DFT results

## TaW4 [R-3m]
r²SCAN+SOC results
mean atomic volume: 16.3 Å^3/atom

## Co1 Fe1 Si2 [C2/m]
optPBE-vdW results
mean atomic volume: 10.8 Å^3/atom

## Bi1 Ce2 N1 [P4/nmm]
r²SCAN results
mean atomic volume: 26.1 Å^3/atom

## InGaAl2P2Sb2 [P2]
HSE results
mean atomic volume: 25.8 Å^3/atom

## AuIn2AsTe2 [I-4m2]
r²SCAN+D4 results
mean atomic volume: 31.4 Å^3/atom

## Ir2 Pt1 Ti3 [P4/mmm], (001) in-plane biaxial strain of -1.2%
r²SCAN results
mean atomic volume: 14.8 Å^3/atom

## Au1 Ga1 Ti1 [F-43m], (001) in-plane biaxial strain of -2.4%
r²SCAN results
mean atomic volume: 18.2 Å^3/atom

## B2 N1 P1 [I-42d], (001) in-plane biaxial strain of -1.2%
r²SCAN results
mean atomic volume: 8.4 Å^3/atom

## Be1 Cd1 Se2 [Pmn21]
PET-MAD-S 1.6 (machine-learned potential) results
mean atomic volume: 22.2 Å^3/atom

## F5 Li2 Mo1 O1 [Cm]
r²SCAN results
mean atomic volume: 10.5 Å^3/atom

## F6 Li1 Sr1 Zn1 [P312], (0001) in-plane biaxial strain of +1.5%
GGA-PBEsol results
mean atomic volume: 13.5 Å^3/atom

## tetragonal CaWO4
OFR2 results
mean atomic volume: 12.8 Å^3/atom
lab value: volume = 13.04 Å³/atom (298 K, diffraction)

## Al4 Ta1 [R-3m]
EAM (force field) results
remark: doubtful: it relaxed to a cell whose proportions differ from the given one's by over 8%
mean atomic volume: 16.9 Å^3/atom

## Cs2RbTlCl4 [I4/mmm]
GGA-PBEsol results
mean atomic volume: 37.3 Å^3/atom

## Ti2 Zn3 Zr1 [P4/mmm]
GGA-PBEsol results
mean atomic volume: 15.9 Å^3/atom

## TaPdGeSi [Pmn21]
optPBE-vdW results
mean atomic volume: 16.6 Å^3/atom

## ordered In0.5Al0.5N [P3m1], (11-20) in-plane biaxial strain of -0.5%
GGA-PBEsol results
mean atomic volume: 12.8 Å^3/atom

## MoNi3Zn2 [P4/mmm]
GGA-PBEsol results
mean atomic volume: 11.9 Å^3/atom

## IrO2 [P42/mnm], +1% uniaxial strain along [110]
SevenNet-0 (machine-learned potential) results
mean atomic volume: 11.1 Å^3/atom
lab value: unstrained IrO2 (P42/mnm): volume = 10.68 Å³/atom (diffraction)

## Cu2 Ge2 La1 Y1 [P-3m1]
HSE results
mean atomic volume: 20.6 Å^3/atom

## PtBa [P63/mmc]
OFR2 results
mean atomic volume: 29.4 Å^3/atom
lab value: volume = 30.01 Å³/atom (293 K, diffraction)

## F6 Ga1 In1 Mn1 [P312], (0001) in-plane biaxial strain of +3%
r²SCAN results
mean atomic volume: 16.7 Å^3/atom

## Ir1 Rb1 Se2 [R-3m]
GGA-PBEsol results
mean atomic volume: 23.4 Å^3/atom

## ordered Ge0.5Si2.5C [Amm2], under 1.5 GPa pressure
GGA-PBEsol results
mean atomic volume: 14.8 Å^3/atom

## Sc4HfCd [P4/mmm]
GGA-PBEsol results
mean atomic volume: 22.3 Å^3/atom

## Au1 Nd2 Si2 Zn1 [P-6m2], under 6 GPa pressure
HSE03 results
remark: doubtful: the run may have ended in a false, metastable or unconverged electronic or spin state
mean atomic volume: 21.1 Å^3/atom

## ordered PbS0.5Se0.25Te0.25 [Cm]
MACE-MPA-0 (machine-learned potential) results
remark: doubtful: it relaxed to a cell whose proportions differ from the given one's by over 8%
mean atomic volume: 36.6 Å^3/atom

## Cu1 Si2 Zr6 [P-62m]
GGA-PBEsol results
mean atomic volume: 19.0 Å^3/atom

## C1 Ge3 Si2 [Imm2]
PET-OMAD-S (machine-learned potential) results
mean atomic volume: 17.5 Å^3/atom

## Al5P2AsN2 [I-4m2], at 6 GPa
PET-MAD-S 1.6 (machine-learned potential) results
mean atomic volume: 15.3 Å^3/atom

## BaMg [Pmma]
AM05 results
mean atomic volume: 39.9 Å^3/atom

## Ga1 Nb1 Zn2 [P4/mmm], under uniaxial strain of -2.25% in the [100] direction
PET-OMat-S (machine-learned potential) results
mean atomic volume: 15.3 Å^3/atom